First-principles data

At the HSE06 level, Al1 As5 Ga1 In1 Sb2 (Cm) shows an average volume per atom of 27 Å^3/atom.

According to GGA-PBEsol, Sc5Co4Pt intermetallic (P4/mmm) has an average volume per atom of 15 Å^3/atom.

At the MACE-MPA-0 (machine-learned potential) level, As3 Ga5 N2 (R3m) (pressure: 9 GPa) shows an average volume per atom of 17 Å^3/atom.

At the r²SCAN level, ordered BaHf0.5Ti0.5RhAs2 (C222) shows an average volume per atom of 23 Å^3/atom.

According to vdW-DF2, palladium(II) selenide (PdSe) (P42/mmc) has an average volume per atom of 25 Å^3/atom. Experiment gives PdSe (P42/mbc) a volume of 19.50 Å³/atom (153 K, diffraction).

At the r²SCAN level, ordered Ga0.2In0.8As0.6P0.4 (R3m) shows an average volume per atom of 26 Å^3/atom.

At the PET-OMat-S (machine-learned potential) level, Co2C (Pnnm) (-0.75% biaxial strain in the (001) plane) shows an average volume per atom of 9 Å^3/atom. Measurements on unstrained Co2C (Pnnm) find a volume of 9.38 Å³/atom (diffraction).

At the GGA-PBEsol level, Na5Ga2 intermetallic (R-3m) shows an average volume per atom of 25 Å^3/atom.